Calculations on CaNiAu in Imma with PET-OMat-S (machine-learned potential) yield an incompressibility of 88 GPa.
Calculations on lanthanum oxide bromide in P4/nmm with r²SCAN yield a mean atomic volume of 22 A^3/atom. Experiment gives it a volume of 21.31 Å³/atom (diffraction).
Calculations on Cu6MgAl in Fm-3m (on the lattice of Pt6MgAl) with HSE yield a N(E) within ~0.2 eV of EF of 0.258 states/eV per atom.
With r²SCAN, we obtain for LaY₃Pd₄O₁₀ in Pm (+2.4% (001) biaxial strain, out-of-plane dimension fixed) (remark: without LO-TO splitting) a highest-frequency Γ mode without LO–TO splitting of 569 cm-1.
With MACE-MPA-0 (machine-learned potential), we obtain for ordered Zr₄Al₀.₅In₀.₅ in P4/m a ΔEf of -0.2 eV/atom.
Calculations on NbTi₃CN₃ in P3m1 with r²SCAN yield a spin polarisation in the vicinity of the Fermi level of 52.63 % and a maximum site-projected spin moment of 0.598 μB.
Calculations on CsMgAgS₂ in Cmme (+3% (010) biaxial strain, out-of-plane dimension fixed) with HSE (remark: without LO-TO splitting) yield a highest-frequency Γ mode without LO–TO splitting of 364 cm-1.
Calculations on NaRhSe₂ in R3m with revTPSS yield a mean atomic volume of 21 A^3/atom.
With PET-OMAD-S (machine-learned potential), we obtain for LaPtGaN in P4/nmm a C44 of 39.71 GPa, a Poisson's ratio (Hill) of 0.402, an aggregate compressional wave velocity VP of 4.202 km s⁻¹, a polycrystalline transverse sound velocity of 1.704 km s⁻¹ and a θD from the mean sound velocity of 221.6 K.
With HSE, we obtain for ordered Zn₀.₇₅Cd₀.₂₅S₀.₂₅Se₀.₂₅Te₀.₅ in Cm a mean atomic volume of 26 A^3/atom.
Calculations on TaNb2Mo3 in Cmmm with GGA-PBEsol yield a θD from the mean sound velocity of 370.8 K.
With MACE-MPA-0 (machine-learned potential), we obtain for AlRu₂B₂ in P4/mbm (remark: doubtful: it relaxed to a cell whose proportions differ from the given one's by over 8%) a lowest zone-center optical phonon frequency (negative if imaginary) of 52.55 cm-1.
With r2SCAN+D3(BJ), we obtain for zinc indate in R3m a mean atomic volume of 13 A^3/atom.
Calculations on titanium(I) fluoride in R3̄m with rVV10 (remark: without LO-TO splitting) yield a highest-frequency Γ mode without LO–TO splitting of 510 cm-1.
Calculations on ordered Mg₁.₅Zn₀.₅In in P4/mmm with PET-OMat-S (machine-learned potential) (remark: doubtful: it relaxed to a cell whose proportions differ from the given one's by over 8%) yield a C44 of 11.29 GPa, a Poisson's ratio (Hill) of 0.398, an aggregate compressional wave velocity VP of 3.364 km s⁻¹, a polycrystalline transverse sound velocity of 1.387 km s⁻¹ and a θD from the mean sound velocity of 167.6 K.
With HISS, we obtain for W₅Ag in Cmmm (biaxial ε∥ = -1%, (001) plane) a N(E) within ~0.2 eV of EF of 0.447 states/eV per atom, a strain energy Es of 5.672 meV per atom and an average in-plane stress (tensile positive) of -5.821 GPa.